formula; space group; system; experimental value; method; remark; result
Ti2PdRhZn2In2; P-4m2; -; -; hybrid DFT (HSE06); -; mean density of states in a window of roughly ±0.2 eV centred on EF 0.244 states/eV per atom
Hf3Ge3N8; R-3m; +3% biaxial strain in the (11-20) plane; -; DFT-PBEsol; -; mean atomic volume 12 A^3/atom
barium metatitanate (BaTiO3); P21/m; -; -; DFT (r2SCAN); -; lowest zone-centre optic mode frequency (negative when imaginary) 53.96 1/cm
K2HfF4BrCl; Cm; -; -; DFT-PBEsol; -; Debye temperature derived from elastic moduli 183.2 K
Cu2ZnSiS2Se2; Fmm2; -; -; OFR2; doubtful: it includes the strain energy of another functional's geometry; enthalpy of formation -0.5 eV per atom
TiVNi2Si4; P4/mmm; -; -; PET-OMat-S (machine-learned potential); -; "C44 55.75 GPa; Poisson's ratio (Voigt–Reuss–Hill average) 0.356"
gallium orthoniobate (GaNbO4); C2/m; +4.5% biaxial strain in the (010) plane, other dimensions held; -; hybrid DFT (HSE06); -; lowest zone-centre optic mode frequency (negative when imaginary) 106.4 1/cm
AlSbSiS; P3m1; -; -; r2SCAN+rVV10; -; mean atomic volume 26 A^3/atom
indium metal (In); I4/mmm; +1.6% uniaxial strain along [110], other dimensions held; -; hybrid DFT (HSE06); -; "mean density of states in a window of roughly ±0.2 eV centred on EF 0.374 states/eV per atom; average Fermi velocity 17.86 10⁵ m/s"
SnMoTe4; P-6m2; -; -; rVV10; -; mean density of states in a window of roughly ±0.2 eV centred on EF 0.405 states/eV per atom
Mo2NiRh; Cmmm; -; -; DFT (r2SCAN); -; "mean density of states in a window of roughly ±0.2 eV centred on EF 0.841 states/eV per atom; average Fermi velocity 3.672 10⁵ m/s; isotropically averaged Drude plasma energy 6.103 eV; ρ × λ (directional average) 7.460 10⁻¹⁶ Ω m²"
Ca2SnPtO6; C2/m; -; -; DFT (LDA); doubtful; electron band mass 1.17 m_0
orthorhombic platinum monogermanide; -; -; a = 5.732, b = 3.701, c = 6.088 Å (diffraction, on the paper's own axes); DFT-PBEsol; -; "lattice parameter a 5.733 Å; b 3.706 Å; c-axis lattice parameter 6.091 Å; density 13.74 g/cm^3; average nearest-neighbor distance 2.484 Å; mean Ge–neighbor distance (6 nearest neighbors) 2.582 Å"
Ge2In2STe4; P-3m1; -; -; rev-vdW-DF2; -; enthalpy of formation -0.2 eV per atom
AuAlTe2; I-42d; -; -; MVS; -; calculated bandgap 1.9 eV
rubidium tellurite (Rb2TeO3); P321; -0.75% biaxial strain in the (0001) plane; -; r2SCAN+SOC; -; "energy difference ΔE with respect to the unstrained lattice 0.467 meV per atom; average of the two in-plane principal stresses (tension taken as positive) -0.442 GPa"
Zr6AgIn; Pm-3; -; -; DFT-PBEsol; -; K0 110 GPa
Pb3SeO4I2; Amm2; -; -; hybrid DFT (HSE06); -; enthalpy of formation -0.9 eV per atom
SnSi6C7; I-4m2; -; -; mBJ; doubtful; hole eff. mass (directional harmonic avg.) 0.795 m_0
Ga2SnS; I-42d; -; -; PET-MAD-S 1.6 (machine-learned potential); -; mean atomic volume 25 A^3/atom
RuNiCuGa; F-43m; -; -; rVV10; -; "C44 100.7 GPa; Poisson's ratio (Voigt–Reuss–Hill average) 0.356"
InAuSb2; P-4m2; on the lattice of InGaSb2; -; PET-OMat-S (machine-learned potential); without LO-TO splitting; top zone-centre optical mode 156 1/cm
Ni2AuCd; P4/mmm; +0.5% uniaxial strain along [100]; -; PET-MAD-S 1.6 (machine-learned potential); without LO-TO splitting; top zone-centre optical mode 224 1/cm
MnAlSi; Pnma; -; -; PET-OMat-S (machine-learned potential); -; K0 183 GPa